Computed values

1. wurtzite ZnS [P63mc], +2% biaxial strain in the (0001) plane: HSE06@PBE computed band gap 3.06 eV [expt.: unstrained ZnS (2H, P63mc): band gap 3.91 eV (2 K, gap at Gamma)]
2. O3-sodium cobalt oxide [R-3m], ε_[0001] = -4.5%, uniaxial: GW (G0W0 from PBE) computed band gap 1.85 eV
3. In3ScAl2N6 [P31m], -2.4% uniaxial strain along [11-20], other dimensions held: HSEsol computed band gap 2.22 eV
4. Sn2GeSi3N8 [Pm], -3% biaxial strain parallel to (010), zero out-of-plane strain: PBE0@PBE computed band gap 4.21 eV
5. Ge4S2SeTe [Pm], biaxial ε_∥ = +2%, (001) plane: PBE0@PBE computed band gap 1.88 eV
6. CdF2 [P42/mnm]: HSE06 computed band gap 4.94 eV [expt.: CdF2 (cubic fluorite, Fm-3m): band gap 8.0 eV]
7. cesium auride [Pm-3m], ε_[111] = -2.25%, uniaxial: LDA computed band gap 0.60 eV [expt.: unstrained CsAu (Pm-3m): band gap 2.5 eV]
8. strontium zinc tungstate [P2_1/c]: HSE06 computed band gap 4.56 eV